Simulation summary

## orthorhombic TiAl2 [Cmmm, orthorhombic], (010) surface, thickness t = 12.2 Å
PBE results
density of states within about 0.2 eV of the Fermi level: 0.485 states/eV per atom

## rhombohedral In5Al2P7 [R3m, rhombohedral], O(i)^{×}, 42-atom cell, μi = μi(pure element)
r2SCAN+D3(BJ)-ATM results
remark: doubtful: it includes the strain energy of another functional's geometry
defect formation energy: -2.52 eV

## Sr2HfSnO6 [I4/m]
PBE0 results
computed band gap: 6.67 eV

## tetragonal LiAlO2 [P41212, tetragonal]
PBEsol results
hole mass (harmonic mean over directions): 2.511 m_e

## HfZrS2Se2 [Pm], Sb substituting for Se (next to 2 Hf and 1 Zr), 1 in 8
PBE+D3(BJ) results
lattice constant a: 5.898 Å
lattice constant b: 3.665 Å
lattice constant c: 6.341 Å
mean distance from the doped site to its 3 nearest neighbours: 2.910 Å
change in volume per atom: -0.482 %

## rhombohedral ordered Mg0.5Zn0.5O [R-3m, rhombohedral]
LDA (VWN) results
computed widest gap near the Fermi level: 2.611 eV
computed gap between filled and empty levels: 2.611 eV
measured: Mg0.5Zn0.5O (alloy, P63mc): band gap 4.5 eV (film)

## orthorhombic In2GaSb3 [Imm2, orthorhombic], (010) surface, thickness t = 20.3 Å
LAK results
remark: doubtful: it includes the strain energy of another functional's geometry
surface energy: 0.47 J/m2

## rhombohedral CdFeO2 [R-3m, rhombohedral], V(Cd)^{×}, 28-site supercell
PBE results
density of states within about 0.4 eV of the Fermi level: 0.469 states/eV per atom
spin polarisation near the Fermi level: -92.61 %
net spin moment of the cell: 30.24 μB
largest spin moment on one atom: 3.760 μB

## orthorhombic ScCoSi [Fmmm, orthorhombic]
PET-OMat-S (machine-learned potential) results
energy of formation: -0.38 eV/atom

## trigonal SnSi2Ge3 [P3m1, trigonal]
MACE-MPA-0 (machine-learned potential) results
volume: 24.2 Å³/atom

## monoclinic LiSbSeS [Pm, monoclinic]
GW (G0W0 from PBE) results
remark: doubtful: the step to a band edge, which was taken from another method's bands, may not hold here
computed band gap: 0.36 eV

## trigonal SnO2 [P3121, trigonal]
PBEsol results
energy of formation: -1.37 eV/atom
measured: SnO2 (rutile, P42/mnm): formation enthalpy -138.8 kcal/mol

## Ga2AlP3 [P3m1], neutral P vacancy (site 4 of 6), 36-atom cell, from the pure elements
rSCAN results
remark: doubtful: it includes the strain energy of another functional's geometry
defect formation energy: 4.02 eV

## ZnCdTi2O6 [R3], neutral O vacancy (3-fold site), 40-atom cell, from the pure elements
r2SCAN results
defect formation energy: 5.15 eV

## Al2GaBAs4 [P-42m]
PBE results
energy of formation: -0.21 eV/atom

## orthorhombic TiNbO4 [Cmmm, orthorhombic], (010) surface, thickness t = 13.6 Å
WC results
work function: 4.49 eV